First-principles data

## BeHgSi₂Sb₄ in I4̄
DFT-r2SCAN results
bulk modulus B: 57 GPa

## zinc blende BeSe
r²SCAN+rVV10 results
bulk modulus B: 81 GPa
expt.: bulk modulus = 92.2 GPa (zinc blende (B3), powder, 300 K)

## ordered Hg₀.₈Zn₀.₂Se in R3m
r²SCAN+rVV10 results
bulk modulus B: 55 GPa

## rock-salt MgS in Fm-3m
r²SCAN+rVV10 results
bulk modulus B: 82 GPa
expt.: bulk modulus = 78.9 GPa (powder, high-pressure equation of state)

## BaCeN2 in P63/mmc
DFT-r2SCAN results
bulk modulus B: 114 GPa

## PdGeF₆ in R3̄
DFT-r2SCAN results
bulk modulus B: 36 GPa

## K₂Sb₃Te₆ in C2/m
r²SCAN+rVV10 results
bulk modulus B: 25 GPa

## Sr₂Bi₂O₂S₃ in C2/m
DFT-r2SCAN results
bulk modulus B: 49 GPa

## bixbyite Ho₂O₃
r²SCAN+rVV10 results
bulk modulus B: 163 GPa
expt.: bulk modulus = 155 GPa (powder, equation of state)

## SrBiO₃ in R3
DFT-r2SCAN results
bulk modulus B: 95 GPa

## Ti₂Co₃Pt₃ in Pmmm
DFT-r2SCAN results
bulk modulus B: 215 GPa

## HfFeSi in Pnma
DFT-r2SCAN results
bulk modulus B: 165 GPa

## K3NaSn3Se8 in P4/nbm
r²SCAN+rVV10 results
bulk modulus B: 20 GPa

## BaCa₂UN₄ in Fmm2
DFT-r2SCAN results
bulk modulus B: 86 GPa

## K₅Sn₂ in R3̄m
r²SCAN+rVV10 results
bulk modulus B: 13 GPa

## La₄GeTe₃ in Pm3̄m
r²SCAN+rVV10 results
bulk modulus B: 61 GPa